Computed values

tetragonal RuLiBr<sub>4</sub> (I-4) by PBEsol+SOC (remark: doubtful) => hole effective mass (harmonic mean over directions) 2.725 mₑ
rhombohedral Lu<sub>2</sub>O<sub>2</sub>HF (R3m) by AM05 (remark: doubtful: it includes the strain energy of another functional's geometry) => ΔE<sub>mix</sub> vs. R-3m LuOH and R-3m LuOF 14.92 meV/atom
rock-salt zinc monoxide, [001] axis strained uniaxially by -0.5% by AM05 => average volume per atom 10 Å^3/atom [lab value: unstrained ZnO (P63mc): volume 11.90 Å³/atom (298 K, diffraction)]
BaPdZn2Ge (Imm2), at 2 GPa by DFT (r2SCAN) (remark: without LO-TO splitting) => maximum zone-center phonon frequency (no LO-TO splitting) 208 cm⁻¹
monoclinic GaAlLi<sub>2</sub>I<sub>8</sub> (C2) by DFT (PBEsol) (remark: doubtful: it relaxed to a cell whose proportions differ from the given one's by over 8%) => average electron effective mass 0.95 mₑ
tetragonal InMnV (I4mm) by DFT (r2SCAN) => mass per unit volume 8.357 g cm⁻³, nearest-neighbor distance averaged over all atoms 2.539 Å, unit cell dimension a 3.041 Å, unit cell dimension c 9.487 Å, average distance from the In site to its 14 nearest neighbors 2.897 Å
tetragonal SnZrO<sub>4</sub> (I4<sub>1</sub>/a) by RPA@r²SCAN (remark: doubtful: the cell and its end members may not have kept one structure) => ΔE<sub>mix</sub> vs. P42/nmc ZrO<sub>2</sub> and P42/nmc SnO<sub>2</sub> -28.15 meV/atom
monoclinic InYRbCsO<sub>4</sub> (P2/m) by DFT (PBEsol) (remark: without LO-TO splitting) => maximum zone-center phonon frequency (no LO-TO splitting) 476 cm⁻¹
tetragonal ZnMn<sub>2</sub>Sc<sub>3</sub> (P4/mmm) by MACE-MPA-0 (machine-learned potential) => bulk modulus 58 GPa
HgZn2In2O6 (R3m) by MACE-MPA-0 (machine-learned potential) (remark: doubtful: the cell is unstable against strain in DFT) => elastic modulus C<sub>44</sub> 18.55 GPa, polycrystalline Poisson's ratio ν (Hill average) 0.391, longitudinal wave speed c<sub>L</sub> in a polycrystal 4.772 km/s, transverse wave speed c<sub>T</sub> in a polycrystalline solid 2.017 km/s, Debye temperature from elastic constants 280.1 K
Ca2Sc2O5 (C2/m) by DFT (PBEsol) => Debye temperature from elastic constants 619.2 K
rhombohedral NaSbTe<sub>2</sub> (R3m) by OFR2 => average volume per atom 31 Å^3/atom